First-principles data

Calculations on ordered Mg0.5Zn0.5Co2S4 [F-43m] with evGW@r²SCAN yield a calculated smallest direct gap of 1.863 eV.
Calculations on ordered MgS0.2Se0.8 [Immm] with HSE yield a volume of 19.7 Å³/atom.
Calculations on Sb2Si3S9 [P63/m] (under biaxial strain of -2% in the (0001) plane) with DD-PBE0 yield a calculated smallest direct gap of 2.826 eV.
With HSE, we obtain for ordered Ba0.5Ca0.5Ag2GeS4 [P222] a calculated band gap of 1.46 eV.
With r²SCAN, we obtain for In4AlP4Sb [Imm2] (at 4 GPa) an electron effective mass of 0.13 m_e.
Calculations on AgCu2Bi4 [R-3m] (under an applied pressure of 3 GPa) with GGA-PBEsol yield a volume of 23.0 Å³/atom.
Calculations on Sr2RuAuZn6 [C2/m] with HSE (remark: doubtful) yield a volume of 22.8 Å³/atom.
With GGA-PBEsol, we obtain for Hg5Sn2S7 [C2/m] (under an applied pressure of 2 GPa) a volume of 20.5 Å³/atom.
With r²SCAN+D3(BJ), we obtain for MgAuCl3 [R-3] (remark: doubtful: it includes the strain energy of another functional's geometry) a formation energy of -1.31 eV/atom.
With r²SCAN, we obtain for Ba2HgAs2 [Cmc21] (-2.4% biaxial strain in the (001) plane, other dimensions held) (remark: doubtful: two programs disagree under PBEsol) an energy relative to the unstrained cell of 12.45 meV/atom.
With GGA-PBEsol, we obtain for ordered Sn0.375Ge0.625Te [Cm] a median energy of the optical transitions of 1.343 eV.
With GGA-PBEsol, we obtain for Cr3GaHfSe8 [R3m] (spins up-up-down) a largest spin moment on one atom of 2.768 μB and an energy relative to the parallel start of 23.56 meV per Cr atom.
With HSE, we obtain for CdGeS2 [P4/mmm] (on the lattice of MgGeS2) a density of states within about 0.2 eV of the Fermi level of 0.033 states/eV per atom.
With r²SCAN, we obtain for NiCuAl2 [Imm2] a density of states within about 0.2 eV of the Fermi level of 0.388 states/eV per atom and a mean Fermi velocity of 6.545 10⁵ m/s.
Calculations on ramsdellite TiO2 (under uniaxial strain of -1.2% in the [001] direction) with HSE yield a volume of 11.3 Å³/atom. Experimentally, unstrained TiO2 (Pnma) has a volume of 11.43 Å³/atom (diffraction).
Calculations on W2Te [C2/m] with LDA yield a calculated band gap of 0.00 eV.